Calculated properties

At the DFT (r2SCAN) level, monoclinic Fe6H (C2/m) shows a volume of 10.4 Å³ per atom. According to r²SCAN+U, triclinic Fe4Ti3O12 (P1) has a volume of 11.5 Å³ per atom. According to DFT (r2SCAN), orthorhombic ScS2 (Pnma) has a volume of 21.9 Å³ per atom. According to hybrid DFT (HSE06), Mn7Fe16O32 (P-1) has a volume of 11.0 Å³ per atom. At the r²SCAN+U level, cubic Ca3Co3Fe2O12 (Ia-3d) shows a volume of 11.7 Å³ per atom. According to LAK, orthorhombic Rb3Na2SiP3 (Cmce) has a volume of 27.2 Å³ per atom. According to DFT (r2SCAN), tetragonal Nb4Fe4Ge3Si4 (I4/mmm) has a volume of 13.7 Å³ per atom. At the r²SCAN+rVV10 level, triclinic Sc3Se5 (P-1) shows a volume of 24.0 Å³ per atom. At the r²SCAN+rVV10 level, rhombohedral ScMg3TiSb4 (R3m) shows a volume of 24.9 Å³ per atom. According to DFT (r2SCAN), monoclinic Al2GeO5 (C2/c) has a volume of 9.0 Å³ per atom. At the DFT (r2SCAN) level, Fe7CoRh6 (R-3) shows a volume of 13.1 Å³ per atom. At the r²SCAN+rVV10 level, monoclinic AlSnAsO4 (P21/c) shows a volume of 15.9 Å³ per atom. At the DFT (r2SCAN) level, Co7Ge (Im-3m) shows a volume of 11.3 Å³ per atom. At the DFT (r2SCAN) level, tetragonal Be5NiO4 (P-4m2) shows a volume of 7.5 Å³ per atom. According to r²SCAN+rVV10, monoclinic Ga2TaTe5 (P21/m) has a volume of 30.5 Å³ per atom. At the r²SCAN+U level, LiCo(PO4)(OH) (P-1) shows a volume of 8.8 Å³ per atom. According to optB86b-vdW, monoclinic CuBi (P21/c) has a volume of 23.7 Å³ per atom. At the r²SCAN+U level, KCuCl3 (Cmcm) shows a volume of 23.6 Å³ per atom. As measured, KCuCl3 (P21/c) has a volume of 24.06 Å³/atom (diffraction). According to DFT (r2SCAN), orthorhombic Ba2MoN2 (Ibam) has a volume of 25.0 Å³ per atom. According to r²SCAN+rVV10, BiSc3Te6 (Cm) has a volume of 31.8 Å³ per atom. At the r²SCAN+rVV10 level, Y2(BF4)F5 (P21/m) shows a volume of 12.5 Å³ per atom. At the r²SCAN+U level, triclinic ZnSc2CrO6 (P-1) shows a volume of 11.1 Å³ per atom. At the r²SCAN+U level, cubic Mo5O12 (Ia-3d) shows a volume of 16.8 Å³ per atom. According to r²SCAN+rVV10, CuMoTe2S6 (P1) has a volume of 24.2 Å³ per atom. At the DFT (r2SCAN) level, tetragonal Lu2Zn2O5 (I-42d) shows a volume of 13.1 Å³ per atom. According to DFT (r2SCAN), orthorhombic Sr2ZnO2(SeO4) (Pca21) has a volume of 15.2 Å³ per atom. At the DFT (r2SCAN) level, monoclinic Cu2HfO5 (P21) shows a volume of 10.7 Å³ per atom. At the DFT (r2SCAN) level, tetragonal Er2Y2Fe2NiCuC4 (P-4m2) shows a volume of 15.3 Å³ per atom. According to DFT (r2SCAN), triclinic Ba2Ag2WTe5 (P1) has a volume of 31.7 Å³ per atom. According to DFT (r2SCAN), monoclinic RuIrO3 (Pm) has a volume of 11.0 Å³ per atom. At the r²SCAN+U level, monoclinic Be3AlCrVO8 (P21/m) shows a volume of 8.4 Å³ per atom. At the DFT (r2SCAN) level, monoclinic CuGa3O5 (P21) shows a volume of 10.8 Å³ per atom.